hexagonal AlN (#186), start: HSE06 by GW (G₀W₀@HSE06) → theoretical bandgap energy 3.83 eV; vs measured: AlN (2H, P63mc): band gap = 6.2 eV (direct)
orthorhombic HgLi$_{2}$Te$_{2}$ (#43) by DD-r2SCANH with spin-orbit coupling → theoretical bandgap energy 2.02 eV
SnGeO3 (R-3) by HSE06+D3 → theoretical bandgap energy 2.60 eV
Mg2In4Ge2AsP7 (Cm) by an optimally tuned hybrid with spin-orbit coupling → theoretical bandgap energy 1.94 eV
monoclinic NiLi$_{2}$O$_{3}$ (#12) by r2SCAN+U → theoretical bandgap energy 1.65 eV
As2S3 (Pmn21) by DD-r2SCANH with spin-orbit coupling → theoretical bandgap energy 3.26 eV; vs measured: As2S3 (monoclinic alpha (orpiment), P21/c): band gap = 2.7 eV (optical absorption)
tetragonal Zn$_{2}$HgAu$_{2}$ (#139) by r2SCAN+rVV10 → theoretical bandgap energy 0.00 eV
orthorhombic Nb$_{2}$SrSe$_{4}$ (#57) by HSE06 → theoretical bandgap energy 1.07 eV
hexagonal WTa$_{2}$EuS$_{6}$ (#174) by HSE06 → theoretical bandgap energy 1.54 eV
monoclinic ZnAg$_{4}$P$_{12}$ (#4) by r2SCAN → theoretical bandgap energy 0.90 eV
tetragonal K$_{4}$TeO$_{5}$ (#79) by HSE06 → theoretical bandgap energy 3.49 eV
triclinic Ag$_{2}$GeO$_{3}$ (#2) by r2SCAN → theoretical bandgap energy 0.15 eV; vs measured: Ag2GeO3 (phase not stated): band gap = 1.8 eV
tetragonal CdAg$_{2}$SiS$_{4}$ (#121) by r2SCAN → theoretical bandgap energy 1.41 eV; vs measured: CdAg2SiS4 (Pmn21): band gap = 2.56 eV (powder, diffuse reflectance)
tetragonal ZnCdHg$_{2}$S$_{4}$ (#111) by HSE06 → theoretical bandgap energy 1.42 eV
monoclinic IrRhNdLaO$_{6}$ (#4) by HSE06 (remark: 4f levels left out) → theoretical bandgap energy 2.18 eV
tetragonal CuLiB$_{2}$S$_{4}$ (#82) by HSE06 → theoretical bandgap energy 2.87 eV
HfTi2SnO7 (Cm) by r2SCAN → theoretical bandgap energy 1.71 eV
hexagonal W$_{2}$TiC$_{3}$ (#194) by r2SCAN → theoretical bandgap energy 0.00 eV
B1 AgCl by HSE06 → theoretical bandgap energy 2.40 eV; vs measured: band gap = 3.0 eV
Bi8Zr3Ti5O28 (P1) by HSE06 → theoretical bandgap energy 3.90 eV
monoclinic Hg$_{2}$MgCs$_{2}$Te$_{4}$ (#15) by HSE06 → theoretical bandgap energy 2.10 eV
monoclinic TiSi$_{39}$C$_{40}$ (#6) by HSE06 → theoretical bandgap energy 2.35 eV
trigonal Mo$_{2}$Rb$_{2}$O$_{7}$ (#164) by HSE06 → theoretical bandgap energy 5.52 eV
CuPdCl4 (Pbam) by r2SCAN+rVV10 → theoretical bandgap energy 1.07 eV